Calculated properties

compound  symmetry  system  theory  remark  cell volume per atom [Å3/atom]  experiment
lithium peroxide  P4₂/mmc  -  PBEsol  -  10.4  LiO (P63/mmc): volume 8.47 Å³/atom (diffraction)
epsilon-iron monosilicide  P2₁3  uniaxial strain ∥ [001]: +1.6%  PBE  -  11.1  -
BST50  Pm  -  rigid-ion Morse (force field)  doubtful  12.4  -
indium tungsten oxide (InWO₃)  Pm3̄m  -  PBEsol  -  12.4  -
NbTaC2  P4/mmm  -  r2SCAN  -  11.3  -
potassium niobium hydride (KNbH₃)  Pm3̄m  (111)-plane biaxial strain: +2%  PBEsol  -  12.4  -
In6P5As  Cm  +1% uniaxial strain along [001]  GFN1-xTB (tight binding)  -  26.9  -
Ag₄CuAl₅ intermetallic  P6̄m2  -  PBEsol  -  15.6  -
shandite-type Co₃Sn₂S₂  -  (0001)-plane biaxial strain: -0.5%  PBE  -  15.7  unstrained Co3Sn2S2 (R-3m): volume 15.54 Å³/atom (diffraction)
tantalum titanium selenide (TaTiSe₄)  P6̄m2  -  vdW-DF-cx  -  21.0  -
Sc2AsPO8  I-4m2  +0.75% biaxial strain in the (001) plane  PET-OMat-S (machine-learned potential)  -  11.5  -
LiGa3  Pm-3m  -  PET-MAD-S 1.6 (machine-learned potential)  -  16.3  -
PbTiO₂Se  P4/mmm  -  PBE  -  16.9  -
PdNi₃GeSi₃  Pm  at 8 GPa  PET-OMat-S (machine-learned potential)  -  12.6  -
CoNiCu intermetallic  I4mm  uniaxial strain ∥ [110]: -0.5%  PET-OMat-S (machine-learned potential)  -  11.1  -
calcium cadmium cobalt oxide (CaCdCo₄O₈)  F4̄3m  at 20 GPa  MACE-MPA-0 (machine-learned potential)  -  10.1  -
lithium titanium molybdenum oxide (Li₂TiMoO₆)  P4/mmm  -  PBEsol+U  -  11.4  -
titanium cobalt nickel germanide (Ti₂CoNiGe₂)  Pmn2₁  -  PBE  -  14.0  -
orthorhombic Ca2Si  Pnma  -1% uniaxial strain along [010]  r2SCAN  -  27.5  -
ordered Hf₀.₂₅Zr₀.₇₅O₂  Pmm2  -  PBEsol  -  11.0  -
CuGeAl₂Se₅  P3m1  -  LDA  -  19.6  -
yttrium orthoaluminate  R32  (0001)-plane biaxial strain: -1%  r2SCAN  -  11.2  unstrained YAlO3 (P63/mmc): volume 12.34 Å³/atom (diffraction)
IGZO  R3m  uniaxial strain ∥ [0001]: -3%  PET-OMAD-S (machine-learned potential)  -  11.6  -
NaLiB₂O₄  I4̄  at 4.5 GPa  PBE  -  7.9  -
Cu₂NiSn intermetallic  Amm2  -  r2SCAN  -  13.5  Cu2NiSn (Fm-3m): volume 13.26 Å³/atom (diffraction)
B27-titanium monoboride  -  (001)-plane biaxial strain: +1%  PET-MAD-S 1.6 (machine-learned potential)  -  10.8  unstrained TiB (Pnma): volume 10.67 Å³/atom (diffraction)
B2 TiRu  Pm3̄m  -  rSCAN  -  14.4  volume 14.47 Å³/atom (diffraction)
ordered RuGe₀.₂₅Si₀.₇₅  R3  -  PBE  -  13.6  -
Fe₃CoPtNi intermetallic  P3m1  (0001)-plane biaxial strain: -2.25%  PET-OMat-S (machine-learned potential)  -  11.9  -
Na₄Au₂CTe  Amm2  -  PET-OMAD-S (machine-learned potential)  -  23.5  -
titanium monosilicide  Cmcm  -  PBE  -  17.0  -
η-Hf₃N₂  -  uniaxial strain ∥ [0001]: -1%  RPBE  -  14.2  -